At the AMSET without the carriers' screening of phonons (r²SCAN's bands fitted to HSE06's, with spin-orbit coupling) level, CsGaSb4 (Pnma) (temperature: 600, bands: hse06, carriers: electrons, doping: 19) shows a Fröhlich scattering fraction for electrons in the impurity-free crystal at 600 K of 80 %, a polar optical phonon scattering rate of electrons in the pure crystal at 600 K of 31.6 per ps, an electron conductivity σ$_n$ at 600 K (10¹⁹ electrons/cm³, AMSET) of 219 S/cm and an AMSET-predicted Seebeck coefficient α at 600 K for 10¹⁹ cm⁻³ electron doping of -257 uV/K.
At the r²SCAN, with independent particles level, Ni$_5$Zn$_3$ (Cmmm, No. 65) shows an imaginary refractive index k of the film at 365 nm of 2.11 and a 365 nm refractive index (RI) of the film of 1.99.
At the DFT (r2SCAN) level, PtGeO4 (P2/m) (temperature: 300) shows a maximum directional lattice thermal conductivity at room temperature from the Boltzmann transport equation with r2SCAN of 46.99 W/mK, an isotopically pure average lattice thermal conductivity at room temperature (r2SCAN, BTE) of 32.84 W/mK, a fractional four-phonon contribution to the inverse lifetime of heat-carrying phonons at room temperature from Boltzmann transport theory at the r2SCAN level of 13.0 %, a thermal-conductivity-weighted median phonon mean free path at room temperature from r2SCAN BTE calculations of 62.1 nm, a BTE-calculated LTC along the a axis at room temperature using r2SCAN of 23.89 W/mK and a lattice thermal conductivity along the b axis at room temperature (BTE, r2SCAN) of 46.99 W/mK.
According to DFT (r2SCAN), InGaTe$_5$ (I$\bar{4}$, No. 82) (temperature: 600, carriers: electrons, doping: 19) has an electron drift mobility along the second-best axis at T = 600 K from AMSET of 37 cm²/Vs, a Fröhlich scattering fraction for electrons in the impurity-free crystal at 600 K of 95 %, a polar optical phonon scattering rate of electrons in the pure crystal at 600 K of 95.0 per ps, an electron mobility at n = 10¹⁹ cm⁻³ and 600 K (AMSET) of 46 cm²/Vs, an electron conductivity σ$_n$ at 600 K (10¹⁹ electrons/cm³, AMSET) of 74 S/cm and a maximum n-type power factor along the best axis at 600 K (AMSET) of 34.8 μW/(cm K²).
According to hybrid DFT (HSE06), beta′-MoO$_3$ has a highest principal lattice thermal conductivity at room temperature from the Peierls–Boltzmann equation with the HSE06 hybrid functional of 7.51 W/mK.
At the r²SCAN+U level, BaCuAs$_2$O$_7$ (P2$_1$/c, No. 14) shows an elastic shear modulus of 30 GPa and a Young's modulus (Y) of 77 GPa.
At the DFT (r2SCAN) level, TaMo$_3$O$_8$ (P1, No. 1) shows an enthalpy of formation of -2.3 eV/atom.
At the r²SCAN's bands fitted to HSE06's (with spin-orbit coupling) level, AgAuInGaTe3Se (P1) (temperature: 900, bands: hse06, carriers: holes, doping: 19) shows an E$_g$ of the adopted band structure in HSE06 with spin-orbit interaction of 0.81 eV.
At the DFT (r2SCAN) level, Ti$_2$O$_2$N (Immm, No. 71) shows a bulk modulus B of 237 GPa.
According to DFT-PBEsol, Mg$_3$AlHfTi$_3$N$_8$ (R$\bar{3}$m, No. 166) has a net magnetization of 0.0 μB per atom.
At the DFT (r2SCAN) level, the (113) surface of TaV3B6 (Amm2) shows a surface formation energy of 2.7 J m-2.
At the DFT (r2SCAN) level, Na$_2$CaTa$_2$Nb$_2$O$_8$ (Amm2, No. 38) shows an atomic volume of 12 Å³ per atom.
According to DFT (r2SCAN), the (100) surface plane of Mg$_3$Nb$_2$O$_8$ (P2/c, No. 13) has a surface formation energy of 0.7 J m-2.
At the DFT-PBEsol level, C15 LaMg$_2$ (Fd$\bar{3}$m, No. 227) shows a bulk modulus B of 38 GPa.
According to DFT (r2SCAN), Ni$_2$ZnAl (Fm$\bar{3}$m, No. 225) has an atomic volume of 12 Å³ per atom.
According to hybrid DFT (HSE06), Ge$_2$Se (Cmmm, No. 65) has a net magnetization of 0.0 μB per atom.
According to DFT (r2SCAN), LiAg$_{11}$Au$_4$ (I4/mmm, No. 139) has a bulk modulus B of 107 GPa.
According to a model fitted to full electron-phonon transport (PBEsol, on bands fitted to HSE06's), anatase TiO$_2$ has a highest direction-averaged hole power factor (PF), modeled by a fit to full matrix elements of 15 μW/(cm K²) and an n-type PF_max (averaged over directions, model fitted to full electron-phonon matrix elements) of 16 μW/(cm K²).
At the DFT (r2SCAN) level, Sn$_2$As$_5$ (C2/m, No. 12) shows an atomic volume of 28 Å³ per atom.
At the r²SCAN+rVV10 level, Nb2MoO8 (P21/c) shows an enthalpy of formation of -2.6 eV/atom.
At the r²SCAN+U level, SnWO4 (P2/c) shows an atomic volume of 16 Å³ per atom. In the lab, SnWO4 (Pnna) shows a volume of 13.65 Å³/atom (diffraction).
According to r²SCAN+rVV10 with independent particles and HSE06's gap, HgCdTe$_2$ (P$\bar{4}$m2, No. 115) has a variation of the optical absorption onset with polarisation of 0.01 eV, an IPA optical dielectric constant of 9.58, a theoretical maximum solar cell efficiency for a film 500 nm thick of 22.9 % and an abs. coeff. (589 nm) of 10.02 per μm.
According to r²SCAN+rVV10, ZnGe2B12 (Pnma) has an atomic volume of 10 Å³ per atom.
At the DFT (r2SCAN) level, NaBO2 (P63/m) shows an enthalpy of formation of -2.4 eV/atom. As measured, NaBO2 (R-3c) has a formation enthalpy of -975.7 kJ/mol (298 K).
According to DFT (r2SCAN), Sn$_4$As (R$\bar{3}$m, No. 166) has an enthalpy of formation of 0.1 eV/atom.
According to DFT (r2SCAN), VRuSi (P6$_3$/mmc, No. 194) has a net magnetization of 0.0 μB per atom.
At the strained cells' stresses (r²SCAN) level, Cu2HgSiTe4 (I-4) (temperature: 600, bands: hse06, carriers: electrons, doping: 19) shows an input longitudinal modulus for the AMSET calculation of 84 GPa.
At the GW (G0W0@r²SCAN) level, AlC$_2$P (I$\bar{4}$2d, No. 122) (start: r²SCAN) shows a calculated band gap of 2.4 eV.
At the DFT (r2SCAN) level, the (111) surface plane of Cu$_{12}$Si$_3$S$_8$ (Fm$\bar{3}$m, No. 225) shows a surface formation energy of 0.3 J m-2.
According to Boltzmann equation in PET-MAD, on a structure that the potential relaxed and DFT didn't, NiPt$_3$S$_4$ (P4$_2$/m, No. 84) (temperature: 300) has an average lattice thermal conductivity at room temperature from the Boltzmann transport equation with a machine-learned potential of 32.06 W/mK, a MLIP-BTE lattice thermal conductivity κ$_L$ in the best-conducting direction at room temperature of 34.33 W/mK, a LTC in the most thermally resistive direction at room temperature from the phonon Boltzmann equation with MLIP force constants of 27.51 W/mK, a κ$_L$,max/κ$_L$,min at room temperature (MLIP, BTE) of 1.25, an orientation-averaged phonon thermal conductivity at room temperature excluding phonon-isotope scattering (BTE with MLIP force constants) of 33.36 W/mK and a mean relative phonon linewidth at room temperature (BTE, machine-learning potential) of 0.22 %.
According to Boltzmann equation in r²SCAN, HfSnO$_4$ (Pmmm, No. 47) has a coherence fraction κ$_C$/(κ$_P$ + κ$_C$) at room temperature from r2SCAN BTE calculations of 1.33 %, a κ$_L$ anisotropy (max/min) at room temperature from the r²SCAN phonon BTE of 1.81, a lowest directional κ$_L$ at room temperature (r2SCAN) of 20.5 W/mK, a mean relative phonon linewidth at room temperature (BTE, r2SCAN) of 1.07 % and an orientation-averaged phonon thermal conductivity at room temperature from r²SCAN Boltzmann transport calculations of 26.88 W/mK.
At the AMSET without the carriers' screening of phonons (r²SCAN's bands fitted to HSE06's, with spin-orbit coupling) level, Al$_5$C$_3$N (P6$_3$/mmc, No. 194) shows a Fröhlich scattering fraction for electrons in the impurity-free crystal at 900 K of 96 %, a ratio of the maximum n-type power factor along the best axis to the worst-axis power factor at the same carrier concentration (AMSET, 900 K) of 12.9, a maximum n-type power factor along the best axis at 900 K (AMSET) of 18.0 μW/(cm K²), an electron conductivity σ$_n$ at 900 K (10¹⁹ electrons/cm³, AMSET) of 31 S/cm and an electron mobility at n = 10¹⁹ cm⁻³ and 900 K (AMSET) of 19 cm²/Vs.